Computed values

formula, symmetry, case, method, remark, result, observed
MnP-type PtGe, Pnma, -, PET-OMAD-S (machine-learned potential), -, V/N 16 Å3/atom, volume 16.14 Å³/atom (diffraction)
α-quartz BeF2, P3121, "O substituting for F, 1 in 18", optB86b-vdW, -, total spin magnetic moment of the cell 1 μ_B; highest spin moment of any atom 0.718 μ_B, -
copper(I) chromite, No. 12, "neutral interstitial oxygen, 32 atoms/cell", LAK, -, total spin magnetic moment of the cell 2 μ_B; highest spin moment of any atom 2.834 μ_B, -
Na2PS3, No. 12, "(110) facet, 5.6 Å thick", GGA-PBE, doubtful: it includes the strain energy of another functional's geometry, γ_surf 0.1 J/m2, -
Sn2Cu3Ag3, No. 25, with -0.75% equibiaxial strain parallel to (100) in the ordered crystal's frame, GGA-PBE, -, DOS within ~0.4 eV of E_F 0.242 states/eV per atom, -
cubic strontium titanium oxide, -, -, GGA-PBE, -, calculated widest band gap in the vicinity of the Fermi level 1.803 eV; calculated HOMO-LUMO gap 1.803 eV, "band gap 3.2 eV (powder, photoelectrochemical photocurrent spectrum)"
ordered Hf0.2Ti0.8Se2, No. 164, "neutral selenium vacancy defect (site 2 of 5), 45 atoms/cell", PBE+D3(BJ), -, average outward relaxation of the first-neighbor shell around the defect 0.301 Å; max. displacement of host atoms 0.330 Å, -
Al3PAs2, No. 119, "neutral phosphorus vacancy defect, 30 atoms/cell", B3LYP, -, calculated widest band gap in the vicinity of the Fermi level 1.568 eV; calculated HOMO-LUMO gap 0.000 eV, -
Hf3S3Te2Se, No. 157, -, PBE+D3(BJ), -, DOS within ~0.4 eV of E_F 0.151 states/eV per atom; mixing energy relative to HfSSe and HfSTe in the P3m1 structure 5.622 meV per atom, -
V2HfMoO8, Cmmm, "Nb substituting for V, 1 in 4", r²SCAN, -, DOS within ~0.4 eV of E_F 0.273 states/eV per atom; spin polarization around the Fermi energy 99.62 %; total spin magnetic moment of the cell 8 μ_B; highest spin moment of any atom 1.665 μ_B, -
YCl, R-3m, "sheet, 3 layers", PBE+D3(BJ), -, work function 4.8 eV, -
gold, No. 229, "(110) facet, 11.5 Å thick", PET-OMat-S (machine-learned potential), -, γ_surf 0.8 J/m2, Au (Fm-3m): mean surface energy 1.41 J/m² (near melting point)
RuP, -, "(100) film, about 8 Å thick, with Sb for the outermost P", r²SCAN, -, work function 4.4 eV, -
ordered W0.5Mo0.5O3, No. 103, "vanadium-on-tungsten substitution, 1 in every 4 substituted", RPBE, "doubtful: the moment doesn't fit the electron count, so bands are partly filled on this k-mesh", total spin magnetic moment of the cell 0.636 μ_B; highest spin moment of any atom 0.107 μ_B, -
TiMoGe2, P-6m2, -, GGA-PBE, -, DOS within ~0.2 eV of E_F 0.588 states/eV per atom; average electron speed at the Fermi level 3.621 10⁵ m/s; G_Hill 71.47 GPa; Young's modulus (Voigt–Reuss–Hill average) 184.0 GPa; second-order elastic constant C11 196.9 GPa; second-order elastic constant C12 85.55 GPa, -
ordered Mg0.25Cd0.75S0.375Se0.625, No. 8, -, PET-OMat-S (machine-learned potential), -, ΔE_f -0.8 eV atom⁻¹, -
GaScCu2O4, No. 164, "cadmium-on-copper substitution, doped with 12.5% cadmium", GGA-PBEsol, "doubtful: the moment doesn't fit the electron count, so bands are partly filled on this k-mesh", total spin magnetic moment of the cell 0.501 μ_B; highest spin moment of any atom 0.084 μ_B, -
Mn2FeCuO6, No. 146, "neutral copper vacancy defect, 40 atoms/cell", WC, -, total spin magnetic moment of the cell 3 μ_B; highest spin moment of any atom 3.738 μ_B, -
AgLi, -, "slab model of the (110) surface, ~11 Å thick, outermost Li replaced by Y", r²SCAN, -, DOS within ~0.2 eV of E_F 0.623 states/eV per atom, -
γ-InSe, R3m, "sheet, 3 layers", LDA (VWN), -, electron band mass 0.13 m_0, -
InGaAl2O6, Cm, "Pb substituting for In, 1 in 4", r²SCAN, -, total spin magnetic moment of the cell 0.998 μ_B; highest spin moment of any atom 0.273 μ_B, -
ordered InAs0.2Sb0.8, No. 160, -, MACE-MPA-0 (machine-learned potential), -, ΔE_f -0.1 eV atom⁻¹, -
calcium subnitride, No. 166, "(10-11) facet, 9.1 Å thick", WC, -, DOS within ~0.2 eV of E_F 0.378 states/eV per atom, -
In2Sc3YN6, No. 25, "neutral nitrogen vacancy defect (site 5 of 6), 24 atoms/cell", GGA-PBE, doubtful, total spin magnetic moment of the cell 0.341 μ_B; highest spin moment of any atom 0.035 μ_B, -
2H-carborundum, No. 186, "(10-10) facet, 5.4-Å-thick slab passivated with hydrogen", PBE+D3(BJ), -, CBM depth below vacuum 1.6 eV, -
ordered Mg0.5Zn0.5S0.5Se0.5, No. 156, "(11-20) facet, 4.1 Å thick", GGA-PBE, -, CBM depth below vacuum 3.3 eV, -
B1 cadmium(II) sulfide, -, "neutral cadmium vacancy defect, 32 atoms/cell", PW91, -, calculated HOMO-LUMO gap 0.000 eV, -
NbAlN2, No. 166, "neutral niobium vacancy defect, 28 atoms/cell", DFT-LDA, -, DOS within ~0.4 eV of E_F 0.248 states/eV per atom, -
tetragonal platinum monosulfide, -, "(101) facet, 6.0 Å thick", r²SCAN, -, work function 5.8 eV, -
cobalt dichloride, No. 164, "atomically thin sheet, 2L", HSEsol, -, magnetic moment per atom 1.0 μB/atom, -
ordered GaAs0.25Sb0.75, No. 8, "(010) facet, 8.5 Å thick", r²SCAN, -, γ_surf 0.6 J/m2, -
AlGa2BSb4, No. 160, "neutral gallium vacancy defect (site 2 of 2), 32 atoms/cell", GGA-PBEsol, -, average outward relaxation of the first-neighbor shell around the defect -0.322 Å; max. displacement of host atoms 0.420 Å, -